Q: What does rVV10 give for monoclinic H4FePtO4 [P2/m]?
A: The electronic density of states near the Fermi level (within about 0.2 eV) is 0.273 states/eV per atom, the spin polarization ratio near the Fermi energy is -19.41 % and the maximum site-projected spin moment is 3.366 μB.

Task: estimate the CHGNet 0.3.0 (machine-learned potential) result for orthorhombic K2Se3 [Cmc21] ((010) in-plane biaxial strain of -3%) (remark: doubtful: it relaxed to a cell whose proportions differ from the given one's by over 8%).
Answer: strain energy 1.256 meV/atom and half-trace of the in-plane stress tensor (compression negative) -0.199 GPa

Q: What does PET-MAD-S 1.6 (machine-learned potential) give for orthorhombic Au2PbSb2 [Cmcm] (remark: without LO-TO splitting)?
A: The highest phonon wavenumber at q = 0 (without LO–TO splitting) is 217 1/cm.

Q: What does PW91 give for monoclinic AlBN2 [Cm] ((001) in-plane biaxial strain of +1%)?
A: The strain energy is 2.873 meV/atom and the half-trace of the in-plane stress tensor (compression negative) is 5.037 GPa.

Q: What does DFT (r2SCAN) give for Cs2AgVO4 [Cmc21]?
A: The maximum site-projected spin moment is 0.000 μB.

Task: estimate the DFT (LDA) result for a two-dimensional (2D) nanosheet of SnS2.
Answer: calculated direct band gap 1.759 eV

Task: estimate the DFT (PBE) result for CrMoO6 [Pmm2].
Answer: mean atomic volume 15.3 A^3/atom

Q: What does DFT (r2SCAN) give for hexagonal SrTiO3 [P63/mmc] (+1% [1-100] uniaxial strain)?
A: The electron band mass is 0.71 mₑ.
Experimentally, SrTiO3 (Pm-3m) has an electron mass of 1.8 mₑ (roughly, a density-of-states mass, at light doping, below 9 K, from the electronic specific heat, on Nb-doped single crystals).

Q: What does PET-OMAD-S (machine-learned potential) give for monoclinic ordered Sn0.25Ge0.75S [Cm]?
A: The mean atomic volume is 20.7 A^3/atom.

Q: What does PET-OMAD-S (machine-learned potential) give for SnSi5Ge6 [P-4m2]?
A: The mean atomic volume is 22.3 A^3/atom.

Q: What does SevenNet-0+D3(BJ) (machine-learned potential) give for Hf3S4Se2 [P-3m1] (+2% biaxial strain in the (0001) plane) (remark: without LO-TO splitting)?
A: The highest phonon wavenumber at q = 0 (without LO–TO splitting) is 327 1/cm.

Q: What does DFT (r2SCAN) give for orthorhombic BaSrZrTiO6 [Pmm2] ((001) in-plane biaxial strain of +4.5%) (remark: doubtful: the result may have an error that comes from the set-up or the analysis)?
A: The electron band mass is 1.54 mₑ.

Q: What does DFT (PBEsol) give for rhombohedral ScGaAl2O6 [R3] (+1.5% [0001] uniaxial strain)?
A: The electron band mass is 0.45 mₑ.

Task: estimate the DFT (PBEsol) result for RbFe2Bi2 [I4/mmm] (spins ferromagnetic).
Answer: a-axis length 3.556 Å, c 19.27 Å, theoretical density 8.384 g cm⁻³ and mean nearest-neighbor separation 2.799 Å

Q: What does DFT (PBEsol) give for trigonal LuYO3 [P3m1] (in the unit cell of LaYO3)?
A: The mean nearest-neighbor separation is 2.301 Å and the average nearest-neighbor distance at the 7-coordinate Lu site is 2.433 Å.

Task: estimate the DFT (PBE) result for trigonal MnGeN2 [P3m1] ((0001) in-plane biaxial strain of +1%) (remark: not the ground state).
Answer: strain perpendicular to the (0001) plane -0.364 %